Computed values

According to GGA-PBEsol, beta-K2SO4-type barium orthosilicate has a volume per atom of 15.8 Å³ per atom. When it is measured, the volume is 15.84 Å³/atom (diffraction).

According to HSE, the (100) surface of HfTaC2 in P4/nmm (9.6 Å film) has a calculated energy gap of 0.00 eV.

According to rVV10, a freestanding sheet of TlCaI3 in No. 11 (1 layer) has a hole effective mass m_h* harmonically averaged over directions of 0.682 m₀.

At the GGA-PBEsol level, a cadmium substitutional on gallium (CdGa) in a sheet of BiSb2GaSe6 (1 in 4) shows a lattice parameter along the a axis of 3.998 angstrom, a lattice parameter b of 6.867 angstrom, a distance between the outermost atomic planes of 6.954 angstrom, an average nearest-neighbor distance at the 4-coordinate dopant site of 2.764 angstrom and a relative variation of the area per atom of 0.864 %.

According to r²SCAN, CaPtGe in Imm2 has a mean density of states in a window of roughly ±0.2 eV centred on E_F of 0.339 states/eV per atom.

According to r2SCAN+SOC, the (100) InCu5 surface in No. 65 (7.6 Å film) has a calculated energy gap of 0.00 eV.

According to r²SCAN, Zr4SnC2Sb in P-6m2 has a mean density of states in a window of roughly ±0.4 eV centred on E_F of 0.403 states/eV per atom.

According to MACE-MPA-0 (machine-learned potential), a zinc substitutional on aluminum (ZnAl) in Al3RhSc3Si2 in No. 189 (1 in 9) has a ΔE_sub of 0.45 eV.

At the r²SCAN level, AlBi2ScO6 in No. 14 shows a transverse sound velocity v_t of the polycrystalline aggregate of 3.103 km s⁻¹ and a Debye characteristic temperature from elastic data of 452.3 K.

At the r2SCAN+rVV10 level, the (100) PtCo2W surface in No. 119 (5.5 Å film) (remark: doubtful: it includes the strain energy of another functional's geometry) shows a γ_surf of 3.29 J m⁻².

According to optB88-vdW, a (11-20)-oriented film of ZnIrLa (about 11 Å thick) has an E_vac − E_F of 3.01 eV.

At the r²SCAN level, a lead substitutional on palladium (PbPd) in Pd2Ti in No. 139 (1 in 18) shows a lattice parameter along the a axis of 3.282 angstrom, a c of 8.658 angstrom, an average nearest-neighbor distance at the 14-coordinate dopant site of 2.956 angstrom and an atomic volume change ΔΩ/Ω_0 of 2.093 %.

At the r2SCAN+rVV10 level, a sulfur substitutional on fluorine (SF) in MnTl2MgF6 in No. 225 (1 in 18) (remark: doubtful: the moment doesn't fit the electron count, so bands are partly filled on this k-mesh) shows a total spin magnetic moment of the cell of 15 μ_B and a maximum local spin moment of 4.417 μ_B.

According to SCAN+rVV10, a neutral silicon vacancy defect (VSi) (next to 1 Ge and 3 Si) in ordered Ge0.25Si0.75 in No. 25 (32-atom cell) has a total spin magnetic moment of the cell of 2 μ_B and a maximum local spin moment of 0.201 μ_B.

At the GGA-PBEsol level, a magnesium substitutional on silver (MgAg) in AgAu5 in No. 123 (1 in 4) shows a mean density of states in a window of roughly ±0.4 eV centred on E_F of 0.295 states/eV per atom.

According to r²SCAN, a phosphorus substitutional on tellurium (PTe) (site 4 of 8) in ordered Hg0.875Zn0.125Te in No. 6 (1 in 16) has a ΔE_sub of 1.06 eV.

According to r2SCAN+SOC, Mo5B2As in No. 140 has a volume per atom of 12.8 Å³ per atom.

At the WC level, a freestanding sheet of HfSn2F8 in No. 12 (1 layer) shows an average electron effective mass of 0.91 m₀.

At the HSE level, a neutral strontium vacancy defect (VSr) (site 3 of 3) in ordered Ba0.5Sr1.5Zn in No. 12 (36-atom cell, from the pure elements) (remark: doubtful: it includes the strain energy of another functional's geometry) shows a ΔE_f of 1.11 eV.

According to GGA-PBEsol, the (010) Al3Cu2CoZrSc2 surface in No. 38 (17.0 Å film) has a mean density of states in a window of roughly ±0.2 eV centred on E_F of 0.907 states/eV per atom.

According to HSE, the (101) OsK2O2Cl4 surface in No. 139 (16.3 Å film) has an ionization potential of 7.16 eV.

According to r²SCAN, a neutral Ge vacancy in Mg2GeO4 in Fddd (28-atom cell) has a total spin magnetic moment of the cell of 4 μ_B and a maximum local spin moment of 0.904 μ_B.

At the r²SCAN level, a gold substitutional on cobalt (AuCo) in GaCo2Fe in No. 225 (1 in 16) shows a mean density of states in a window of roughly ±0.4 eV centred on E_F of 0.345 states/eV per atom, a near-E_F spin polarization of -0.79 %, a total spin magnetic moment of the cell of 42.32 μ_B and a maximum local spin moment of 3.022 μ_B.

According to r2SCAN-L, a carbon substitutional on nitrogen (CN) in TaTi3N in No. 221 (1 in 8) (remark: doubtful: it includes the strain energy of another functional's geometry) has a ΔE_sub of 2.28 eV.

According to TASK, Al2GaCo3 in No. 123 has a mean density of states in a window of roughly ±0.4 eV centred on E_F of 0.476 states/eV per atom.

At the DD-r2SCANH level, CaNa2GeCl6 in No. 146 shows a calculated largest gap near E_F of 6.528 eV and a calculated occupied-unoccupied gap of 6.528 eV.

According to OFR2, a palladium substitutional on tantalum (PdTa) (7-fold site) in Ta3B4 in No. 71 (1 in 15) has a mean density of states in a window of roughly ±0.4 eV centred on E_F of 0.259 states/eV per atom.

According to HSE12, Mg2Zn2S3Te in Cm has a calculated energy gap of 2.50 eV.

At the PET-OMat-S (machine-learned potential) level, AuIr5 in No. 10 shows a volume per atom of 15.0 Å³ per atom.

At the r²SCAN level, a neutral strontium interstitial (Sr_i) in Ga2Ag3Sr in No. 191 (36-atom cell) shows a max. displacement of host atoms of 1.004 angstrom.

According to r²SCAN, the (11-20) AgNiPt2 surface in No. 166 (8.2 Å film) has a mean density of states in a window of roughly ±0.2 eV centred on E_F of 0.679 states/eV per atom, a near-E_F spin polarization of -53.73 % and a maximum local spin moment of 1.212 μ_B.

At the PBEsol+DMFT level, a neutral nickel vacancy defect (VNi) (site 1 of 3) in AuNi4La2Sb3 in No. 115 (30-atom cell) shows a highest long-lived on-site d-electron moment in the paramagnetic (PM) phase of 0.070 μ_B and a max. d-shell μ_inst of 0.972 μ_B.